{"formula": "Mn3MoTe4", "sg": "P-43m, #215", "xc": "MACE-MPA-0 (machine-learned potential)", "volume [Å³/atom]": 27.6}
{"formula": "C10H8Br2Cl2N2Pd", "sg": "P-1, #2", "case": "at 2 GPa", "xc": "PET-MAD-S 1.6+D3(BJ) (machine-learned potential)", "volume [Å³/atom]": 11.9, "experiment": "C10H8Br2Cl2N2Pd (P-1) at ambient pressure: volume = 14.00 Å³/atom (150 K, diffraction)"}
{"formula": "Zn4KAs3", "sg": "P4/mmm, #123", "xc": "r2SCAN", "volume [Å³/atom]": 21.8}
{"formula": "cinnabar CdTe", "sg": "P3_121, #152", "xc": "SevenNet-0+D3(BJ) (machine-learned potential)", "volume [Å³/atom]": 30.7, "experiment": "CdTe (F-43m): volume = 34.01 Å³/atom (diffraction)"}
{"formula": "W2NbS8", "sg": "P-3m1, #164", "xc": "vdW-DF2", "remark": "doubtful: it relaxed to a cell whose proportions differ from the given one's by over 8%", "volume [Å³/atom]": 27.5}
{"formula": "PdPtSi2", "sg": "P2_1/m, #11", "case": "(100)-plane biaxial strain: -3%", "xc": "MACE-MPA-0 (machine-learned potential)", "volume [Å³/atom]": 14.5}
{"formula": "NiBa2P2", "sg": "I4/mmm, #139", "xc": "r2SCAN", "volume [Å³/atom]": 31.9}
{"formula": "Cu5Ge", "sg": "R32, #155", "case": "+1.5% axial strain in the [11-20] direction", "xc": "PET-OMat-S (machine-learned potential)", "volume [Å³/atom]": 12.4}
{"formula": "InAl3Sb3As", "sg": "P3m1", "case": "-1% biaxial strain in the (11-20) plane", "xc": "CAM-B3LYP", "volume [Å³/atom]": 28.4}
{"formula": "SnNi3Y2Ge4", "sg": "P-4m2, #115", "xc": "MACE-MPA-0 (machine-learned potential)", "volume [Å³/atom]": 17.6}
{"formula": "Sn2Te3", "sg": "R-3m, #166", "xc": "rev-vdW-DF2", "volume [Å³/atom]": 31.8}
{"formula": "Ti2HfMoC4", "sg": "C2/m", "case": "-0.75% biaxial strain in the (001) plane", "xc": "CHGNet 0.3.0 (machine-learned potential)", "volume [Å³/atom]": 10.7}
{"formula": "InRh6Ir", "sg": "P4/mmm, #123", "xc": "r2SCAN", "volume [Å³/atom]": 14.5}
{"formula": "Cd6S2SeTe3", "sg": "P3m1", "xc": "HSE06", "volume [Å³/atom]": 30.8}
{"formula": "NiRhPdGa", "sg": "F-43m", "xc": "LDA", "volume [Å³/atom]": 12.7}
{"formula": "C14H8Fe2N6O4S4", "sg": "P-1, #2", "xc": "rVV10", "volume [Å³/atom]": 12.5, "experiment": "volume = 12.81 Å³/atom (273 K, diffraction)"}
{"formula": "Hf3TiPt6", "sg": "Amm2", "case": "-1% biaxial strain in the (001) plane", "xc": "PET-OMat-S (machine-learned potential)", "volume [Å³/atom]": 17.2}
{"formula": "Sr4As2ClBr", "sg": "Cmmm, #65", "case": "P2/m ordering, 62% unlike pairs", "xc": "PBEsol", "volume [Å³/atom]": 30.0}
{"formula": "Ag3TaSSe3", "sg": "R3m", "case": "+2% biaxial strain in the (11-20) plane", "xc": "HSE06", "volume [Å³/atom]": 31.3}
{"formula": "HgZnCuBSe4", "sg": "I-4, #82", "case": "+0.5% axial strain in the [100] direction", "xc": "PET-OMAD-S (machine-learned potential)", "volume [Å³/atom]": 20.5}
{"formula": "SnSc2CdO6", "sg": "R3, #146", "case": "-0.5% axial strain in the [0001] direction", "xc": "r2SCAN", "volume [Å³/atom]": 12.4}
{"formula": "rock-salt CaO", "sg": "Fm-3m", "case": "-1.2% uniaxial strain along [110]", "xc": "rigid-ion Morse (force field)", "volume [Å³/atom]": 13.5, "experiment": "unstrained CaO (Fm-3m): volume = 13.92 Å³/atom (300 K, diffraction)"}
{"formula": "Ga2AlZn3Hf", "sg": "C2/c, #15", "xc": "PET-MAD-S 1.6 (machine-learned potential)", "volume [Å³/atom]": 17.8}
{"formula": "GaMn4Si3", "sg": "R3, #146", "xc": "PBEsol", "volume [Å³/atom]": 11.7}
{"formula": "C7H5P", "sg": "Pc, #7", "xc": "r2SCAN+D3(BJ)", "volume [Å³/atom]": 11.9}
{"formula": "Bi2SSe2", "sg": "C2/m", "case": "at 0.5 GPa", "xc": "rev-vdW-DF2", "volume [Å³/atom]": 28.4}
{"formula": "Ge4SnSe2Te3", "sg": "R-3m, #166", "xc": "optPBE-vdW", "volume [Å³/atom]": 27.0}
{"formula": "UAsS", "sg": "I4/mmm, #139", "xc": "r2SCAN", "volume [Å³/atom]": 21.4, "experiment": "UAsS (P4/nmm): volume = 20.18 Å³/atom (diffraction)"}
{"formula": "Cr4Al", "sg": "I4/m", "xc": "r2SCAN", "volume [Å³/atom]": 11.8}
{"formula": "Bi2FeIrO8", "sg": "Cmmm, #65", "xc": "SevenNet-l3i5 (machine-learned potential)", "volume [Å³/atom]": 13.5}
{"formula": "Ba5SrLa2Zn8", "sg": "I4/mmm", "xc": "HSE06", "volume [Å³/atom]": 32.1}
{"formula": "AlH3", "sg": "R-3c", "case": "at 10 GPa", "xc": "PBEsol", "volume [Å³/atom]": 6.7, "experiment": "AlH3 (Pnnm) at ambient pressure: volume = 9.52 Å³/atom (293 K, diffraction)"}